DFT results

| crystal | space group | case | method | remark | result | experimental value |
|---|---|---|---|---|---|---|
| fcc ruthenium | - | - | DFT (PBE) | - | electronic DOS in a window of about ±0.2 eV centered on the Fermi energy 1.114 states/eV per atom; mean magnitude of the group velocity on the Fermi surface 6.649 10⁵ m/s | - |
| GeSi3O8 | No. 65 | neutral Si vacancy defect (site 2 of 2), calculated in a cell of 24 atoms | HSE06 hybrid DFT | - | computed width of the largest electronic gap close to EF 4.689 eV; computed ε(lowest unoccupied) − ε(highest occupied) 0.000 eV; total spin moment ms of the cell 3.998 μ_B; maximum local spin moment 0.620 μ_B | - |
| rhombohedral bismuth | No. 166 | (11-20) surface, t_film = 4.6 Å | DFT (PBE) | - | work function Φ 4.0 eV | Bi (rhombohedral, R-3m): work function 4.34 eV |
| MoSSe | P3m1 | sheet, 5 layers | rVV10 | doubtful | work function Φ 3.9 eV | - |
| Al3Ga3As5Sb | No. 156 | neutral As-on-Sb antisite defect, 48-atom supercell, elemental reference states | r2SCAN+rVV10 | doubtful: it includes the strain energy of another functional's geometry | E_f -0.7 eV | - |
| cubic RbBH4 | F-43m | (001) surface, 17.4 Å film | DFT (PBEsol) | - | computed minimum direct energy gap 5.657 eV | - |
| hexagonal CsMgCl3 | P63/mmc | (11-20) surface, 14.9 Å film | PBE+D4 | - | electron affinity χ 2.1 eV | - |
| rhombohedral chromium(III) chloride | No. 148 | freestanding sheet, 1 ML | optB88-vdW | - | total magnetic moment per atom 0.8 μ_B/atom | - |
| rhombohedral antimony | No. 166 | (11-20) surface, t_film = 17.3 Å | DFT (PBEsol) | - | work function Φ 4.4 eV | Sb (rhombohedral, R-3m): work function 4.6 eV |
| MgCo6P4 | P-6m2 | - | DFT (PBEsol) | - | electronic DOS in a window of about ±0.4 eV centered on the Fermi energy 0.608 states/eV per atom | - |
| MnS | I-4m2 | neutral O interstitial, 32-atom cell, Mn-rich | DFT-LDA | doubtful: it includes the strain energy of another functional's geometry | E_f -2.2 eV | - |
| Al2InGa2Sb5 | C2 | - | PBE+D3(BJ) | - | me* 0.04 m_0 | - |
| BiTlCl4 | No. 65 | - | DFT (PBEsol) | - | mean atomic volume 34 Å3/atom | - |
| iron monoantimonide | No. 194 | (10-10) surface, t_film = 6.8 Å | DFT (PBE) | - | electronic DOS in a window of about ±0.2 eV centered on the Fermi energy 1.503 states/eV per atom; spin polarization near EF -55.02 %; maximum local spin moment 2.027 μ_B | - |
| zinc silicon arsenide | No. 160 | substitutional Ga on the Zn site, 25% Ga doping | r2SCAN meta-GGA | - | electronic DOS in a window of about ±0.4 eV centered on the Fermi energy 0.177 states/eV per atom | - |
| hexagonal diamond silicon | No. 194 | - | DFT (PBEsol) | - | mean atomic volume 20 Å3/atom | Si (Fd-3m): volume 20.02 Å³/atom (298 K, diffraction) |